compound; symmetry; theory; result; experiment
antifluorite Rb2S; Fm-3m; rVV10; lattice parameter along the a axis 7.745 Å; a = 7.65 Å (antifluorite)
ferroelectric NaNO2; -; HSE06+D3; "lattice parameter along the a axis 3.470 Å; b-axis length 5.364 Å; lattice constant c 5.493 Å"; a = 3.665, b = 5.358, c = 5.67 Å (diffraction, on the paper's own axes)
ThMn12-type TiBe12; -; r2SCAN; "lattice parameter along the a axis 7.321 Å; lattice constant c 4.151 Å"; a = 7.36, c = 4.195 Å (ThMn12 type)
Ca2MgSi2O7; P-421m; PBE+D3; "lattice parameter along the a axis 7.832 Å; lattice constant c 4.997 Å"; a = 7.834, c = 5.008 Å (diffraction)
berthierite (FeSb2S4); Pnma; rev-vdW-DF2; "lattice parameter along the a axis 11.199 Å; b-axis length 3.630 Å; lattice constant c 13.596 Å"; a = 11.401, b = 3.758, c = 14.148 Å (diffraction, on the paper's own axes)
paraelectric SbSI; -; HSEsol; "lattice parameter along the a axis 8.544 Å; b-axis length 4.036 Å; lattice constant c 10.239 Å"; a = 8.533, b = 4.104, c = 10.142 Å (powder, 300 K, synchrotron XRD, on the paper's own axes)
half-Heusler HoNiSb; -; LDA; lattice parameter along the a axis 6.171 Å; a = 6.262 Å (powder)
K2Sn2S5; C2/c; revPBE; "lattice parameter along the a axis 11.355 Å; b-axis length 8.292 Å; lattice constant c 11.864 Å; unit-cell angle β 108.18 degrees"; -
AlB2-type ZrB2; P6/mmm; MS2; "lattice parameter along the a axis 3.148 Å; lattice constant c 3.556 Å"; a = 3.172 Å (C32)
BiSeI; Pnma; optB88-vdW; "lattice parameter along the a axis 8.821 Å; b-axis length 4.258 Å; lattice constant c 10.801 Å"; a = 8.707, b = 4.22, c = 10.584 Å (on the paper's own axes)
rutile FeF2; P42/mnm; r2SCAN; "lattice parameter along the a axis 4.652 Å; lattice constant c 3.331 Å"; a = 4.7, c = 3.3 Å (rutile)
Cs2Hg3S4; Ibam; r2SCAN+rVV10; "lattice parameter along the a axis 6.252 Å; b-axis length 11.627 Å; lattice constant c 14.379 Å"; a = 6.278, b = 11.601, c = 14.431 Å (293 K, diffraction, on the paper's own axes)